DFT results

tetragonal Fe₂NiPt in P4/mmm, tetragonal by DFT-PBEsol => density of states within about 0.2 eV of the Fermi level 0.705 states/eV per atom, mean Fermi velocity 4.251 10⁵ m/s, spin polarisation near the Fermi level -25.30 %, shear modulus (Hill average) 103.9 GPa, Young's modulus (Hill average) 268.7 GPa, elastic constant C11 289.8 GPa
trigonal La₉Ni₂Sn₃ in P3̄m1, trigonal by DFT (r2SCAN) => energy of formation -0.50 eV/atom
rhombohedral Pb₃HgSnS₅ in R3m, rhombohedral by DFT (r2SCAN) => theoretical band gap 0.57 eV
monoclinic MgMn₂Hg₂Te₅ in Cm, monoclinic, spins alternating (010) planes by DFT-PBEsol => volume 32.1 Å³/atom
monoclinic Pb₂YNbO₆ in C2/m, monoclinic, +2.4% biaxial strain in the (001) plane by hybrid DFT (HSE06) => theoretical smallest direct gap 3.251 eV, energy relative to the unstrained cell 9.793 meV/atom, mean in-plane stress, positive in tension 4.552 GPa
rhombohedral cadmium metastannate in R3̄, rhombohedral, at 10 GPa by vdW-DF2 (remark: doubtful) => hole mass (harmonic mean over directions) 2.820 m_e
tetragonal LaPt₂Pb₂ in P4/nmm, tetragonal by WC (remark: doubtful: it includes the strain energy of another functional's geometry) => energy of formation -0.52 eV/atom
tetragonal VNi₇Ge₂ in I4/mmm, tetragonal, at 2 GPa by DFT-PBEsol => theoretical band gap 0.00 eV
cubic ordered W₀.₁₂₅Mo₀.₈₇₅ in Fm3̄m, cubic by MACE-MPA-0 (machine-learned potential) => lowest optical phonon at the zone centre (negative if imaginary) 19.12 cm⁻¹
tetragonal CoNi₂Ga in P4/mmm, tetragonal by DFT-PBEsol => net moment 0.46 μB/atom
tetragonal ZrNi₂Si₂ in I4/mmm, tetragonal, -2% biaxial strain in the (100) plane by DFT (r2SCAN) => theoretical band gap 0.00 eV
Au2SnSb in Fd-3m by PET-OMAD-S (machine-learned potential) => energy of formation -0.04 eV/atom
orthorhombic CoPt₂ in Immm, orthorhombic, spins up-up-down-down by vdW-DF2 => theoretical band gap 0.00 eV
rhombohedral Fe₅Co₂Pt in R3m, rhombohedral by HISS => net moment 2.42 μB/atom
orthorhombic PbMgS₂ in Pmmn, orthorhombic by MACE-MPA-0 (machine-learned potential) => volume 23.5 Å³/atom
trigonal silicon carbide in P3m1, trigonal, +2% uniaxial strain along [1-100] by GFN1-xTB (tight binding) => volume 11.4 Å³/atom; vs observed: unstrained SiC (R3m): volume 10.35 Å³/atom (diffraction)
rhombohedral Ru₂Al₂Co in R3m, rhombohedral, on the lattice of Ru2Rh2Co by DFT (r2SCAN) => net moment 0.33 μB/atom
Ag2MgI4 in Cmmm by PET-OMAD-S+D3(BJ) (machine-learned potential) => shear modulus (Hill average) 12.63 GPa, Young's modulus (Hill average) 33.95 GPa, Poisson's ratio (Hill average) 0.344, longitudinal speed of sound in a polycrystal 2.927 km/s, transverse speed of sound in a polycrystal 1.428 km/s, elastic Debye temperature 156.1 K
monoclinic La₂Sc₄Bi₂S in Cm, monoclinic by MACE-MPA-0 (machine-learned potential) => energy of formation -0.73 eV/atom
ZrNbNi2Si4 in P4mm by PBEsol+DMFT => largest lasting moment of a d shell in the paramagnet 0.123 μB, largest instantaneous moment of a d shell 1.721 μB, mass enhancement of the quasiparticles 1.205
ZnAl2O4 spinel in Fd-3m, +1% uniaxial strain along [110], other dimensions held by hybrid DFT (HSE06) => theoretical band gap 5.83 eV
VGa4 in Im-3m, on the lattice of MnGa4 by DFT-PBEsol => density of states within about 0.4 eV of the Fermi level 0.836 states/eV per atom, spin polarisation near the Fermi level -14.15 %, largest spin moment on one atom 0.381 μB
rhombohedral TaPd in R3̄m, rhombohedral by RPA@r2SCAN => energy of formation -0.14 eV/atom
monoclinic Ti₃SnO₈ in P2, monoclinic by DFT (r2SCAN) => lattice constant a 4.604 Å, lattice constant b 5.594 Å, lattice constant c 4.983 Å, density 5.051 g/cm³, mean distance to the nearest neighbour 1.906 Å, β of the conventional cell 90.50 °
orthorhombic indium monosulfide in Pnnm, orthorhombic by DD-RSH-CAM => theoretical smallest direct gap 2.269 eV; vs observed: smallest direct gap 2.58 eV (orthorhombic, single crystal, 10 K, optical absorption)
orthorhombic tin carbide in Imm2, orthorhombic by DFT (LDA) => theoretical band gap 0.00 eV
orthorhombic La₃Pd₄Cu₄ in Immm, orthorhombic by DFT (r2SCAN) => density of states within about 0.4 eV of the Fermi level 0.427 states/eV per atom
tetragonal MnRhAu in P4/nmm, tetragonal by DFT (r2SCAN) => net moment 1.35 μB/atom
Fe2Co5Ni5 in C2/m by EAM (force field) => shear modulus (Hill average) 64.76 GPa, Young's modulus (Hill average) 172.1 GPa, Poisson's ratio (Hill average) 0.329, longitudinal speed of sound in a polycrystal 5.393 km/s, transverse speed of sound in a polycrystal 2.725 km/s, elastic Debye temperature 407.7 K
K2NiPbO4 in P2/m, no spin by DFT-PBEsol => volume 13.9 Å³/atom
zinc-blende cadmium selenide by hybrid DFT (HSE06) => theoretical smallest direct gap 1.185 eV; vs observed: band gap 1.7 eV (zincblende, 300 K)
orthorhombic SrCuNiP₂ in F222, orthorhombic, F222 order by optB88-vdW (remark: doubtful: it includes the strain energy of another functional's geometry) => energy relative to the I-4m2 order -6.830 meV/atom